{"formula": "CuNbO3", "sg": "C2/m", "case": "+0.5% uniaxial strain along [001]", "experiment": "unstrained CuNbO3 (C2/m): smallest direct gap 2.09 eV (powder, diffuse reflectance)", "xc": "HSE", "theoretical smallest direct gap [eV]": 2.280}
{"formula": "tetragonal Ca2TiO4", "sg": "I4/mmm", "xc": "LDA", "theoretical smallest direct gap [eV]": 2.204}
{"formula": "tetragonal Al4P3Bi", "sg": "I-42m", "xc": "LDA", "theoretical smallest direct gap [eV]": 0.917}
{"formula": "cubic Rb3TaTe4", "sg": "I-43m", "case": "+3.6% biaxial strain in (001), no Poisson relaxation", "xc": "r²SCAN", "theoretical smallest direct gap [eV]": 1.679}
{"formula": "CdSiP2", "sg": "I-42d", "case": "-1.5% biaxial strain in the (001) plane", "experiment": "unstrained CdSiP2 (I-42d): smallest direct gap 2.65 eV (298 K)", "xc": "OFR2", "theoretical smallest direct gap [eV]": 1.577}
{"formula": "beta-Li3PO4", "experiment": "Li3PO4 (γ, Pnma): band gap 8.0 eV (single crystal)", "xc": "mBEEF", "theoretical smallest direct gap [eV]": 7.396}
{"formula": "Hf4SnS4Se6", "sg": "P3m1", "case": "+1% uniaxial strain along [1-100]", "xc": "SCAN+rVV10", "theoretical smallest direct gap [eV]": 1.255}
{"formula": "orthorhombic Ag2ZnCl4", "sg": "Aem2", "xc": "r2SCAN50", "theoretical smallest direct gap [eV]": 6.151}
{"formula": "trigonal Lu3Cu3SeS5", "sg": "P31m", "xc": "HSE", "theoretical smallest direct gap [eV]": 3.029, "hole mass (harmonic mean over directions) [m_e]": 0.951}
{"formula": "orthorhombic BaGa2B2O7", "sg": "Cmcm", "case": "ε_biax = -4.5% in the (001) plane", "xc": "RS-DDH", "theoretical smallest direct gap [eV]": 7.356}
{"formula": "Cu2SiSe3", "sg": "P21/c", "xc": "LDA", "theoretical smallest direct gap [eV]": 0.833}
{"formula": "orthorhombic MgSnO3", "sg": "Cmcm", "xc": "HSE", "theoretical smallest direct gap [eV]": 3.791}